In the lab, unstrained Sn3SSe5 (alloy, P-3m1) shows an optical gap of 1.41 eV (300 K, piezoreflectance). Calculations on trigonal Sn3SSe5 (space group P3m1) (under uniaxial strain of -4.5% in the [0001] direction, other dimensions fixed) with HSEsol yield a calculated smallest direct gap of 1.296 eV.

With MACE-MPA-0 (machine-learned potential), we obtain for monoclinic VNiTe4 (space group P21/m) (-1.2% [010] uniaxial strain) a total energy per atom referenced to zero strain of 0.357 meV atom⁻¹ and a uniaxial stress (tension positive) of -0.377 GPa.